HfSr₂O₄ (I4/mmm), keeping the Sr₂TiO₄ lattice
functional: SevenNet-0 (machine-learned potential)
remark: without LO-TO splitting
highest Γ-point phonon frequency: 767 cm-1

Ba3ZrSn2O9 (P4/mmm)
functional: rigid-ion Morse (force field)
remark: without LO-TO splitting
highest Γ-point phonon frequency: 864 cm-1

NbAlCa₂S₆ (R3)
functional: PET-OMat-S (machine-learned potential)
remark: without LO-TO splitting
highest Γ-point phonon frequency: 364 cm-1

InSc₂N₃ (Immm), -3.6% axial strain in the [100] direction
functional: PBE
remark: without LO-TO splitting
highest Γ-point phonon frequency: 565 cm-1

rock-salt LaAs (Fm-3m)
functional: PBEsol
remark: without LO-TO splitting
highest Γ-point phonon frequency: 129 cm-1

Ru₃Si (Fm3̄m)
functional: PET-OMat-S (machine-learned potential)
remark: without LO-TO splitting
highest Γ-point phonon frequency: 229 cm-1

GeC (P63/mmc), at 0.5 GPa
functional: rev-vdW-DF2
remark: without LO-TO splitting
highest Γ-point phonon frequency: 845 cm-1

SiO₂ (I4₁/amd)
functional: SevenNet-0+D3(BJ) (machine-learned potential)
remark: without LO-TO splitting
highest Γ-point phonon frequency: 903 cm-1
experimental value: SiO2 (P42/mnm): highest zone-centre phonon 966.2 cm⁻¹ (Raman)

γ-GaSe (R3m), +3% biaxial strain in the (0001) plane, other dimensions held
functional: PBE+D3(BJ)
remark: without LO-TO splitting
highest Γ-point phonon frequency: 295 cm-1
experimental value: unstrained GaSe (γ, R3m): highest zone-centre phonon 307.4 cm⁻¹ (single crystal, 298 K, A1 mode, Raman scattering)

SrHfAs6 (Cm)
functional: PET-MAD-S 1.6 (machine-learned potential)
remark: without LO-TO splitting
highest Γ-point phonon frequency: 258 cm-1

In₂PSb (P4̄m2)
functional: PBEsol
remark: without LO-TO splitting
highest Γ-point phonon frequency: 277 cm-1

In₃Au₃N₂P₂ (P4mm)
functional: PET-MAD-S 1.6 (machine-learned potential)
remark: without LO-TO splitting
highest Γ-point phonon frequency: 543 cm-1

HfTe₂ (P3̄m1)
functional: PBE+D3(BJ)
remark: without LO-TO splitting
highest Γ-point phonon frequency: 185 cm-1

GdLuTe₂ (R3̄m)
functional: PET-OMat-S (machine-learned potential)
remark: without LO-TO splitting
highest Γ-point phonon frequency: 145 cm-1

hexagonal La2O3 (P-3m1), -0.75% uniaxial strain along [1-100]
functional: PBEsol
remark: without LO-TO splitting
highest Γ-point phonon frequency: 439 cm-1
experimental value: unstrained La2O3 (P-3m1): highest zone-centre phonon 408 cm⁻¹ (single crystal, Raman spectroscopy)

SnGeN₂ (R3̄m)
functional: PET-OMat-S (machine-learned potential)
remark: without LO-TO splitting
highest Γ-point phonon frequency: 502 cm-1

Cd₂STe (R3m)
functional: Stillinger-Weber (force field)
remark: without LO-TO splitting
highest Γ-point phonon frequency: 347 cm-1

CuAu-I ordered GaInAs₂ (P4̄m2)
functional: SevenNet-l3i5+D3(BJ) (machine-learned potential)
remark: without LO-TO splitting
highest Γ-point phonon frequency: 224 cm-1

In5ScN6 (Cm)
functional: PET-OMAD-S (machine-learned potential)
remark: without LO-TO splitting
highest Γ-point phonon frequency: 596 cm-1

MoW₃Se₄Te₄ (Pmm2)
functional: PET-MAD-S 1.6+D3(BJ) (machine-learned potential)
remark: without LO-TO splitting
highest Γ-point phonon frequency: 315 cm-1

Nb₄Ta₂HfN₇ (Cm)
functional: PET-MAD-S 1.6 (machine-learned potential)
remark: without LO-TO splitting
highest Γ-point phonon frequency: 620 cm-1

Bi2ScFeO6 (R3)
functional: SevenNet-l3i5 (machine-learned potential)
remark: without LO-TO splitting
highest Γ-point phonon frequency: 612 cm-1

HgCdSTe (R3m)
functional: PET-OMAD-S (machine-learned potential)
remark: without LO-TO splitting
highest Γ-point phonon frequency: 256 cm-1

CsCl-type AlRu
functional: PBE
remark: without LO-TO splitting
highest Γ-point phonon frequency: 309 cm-1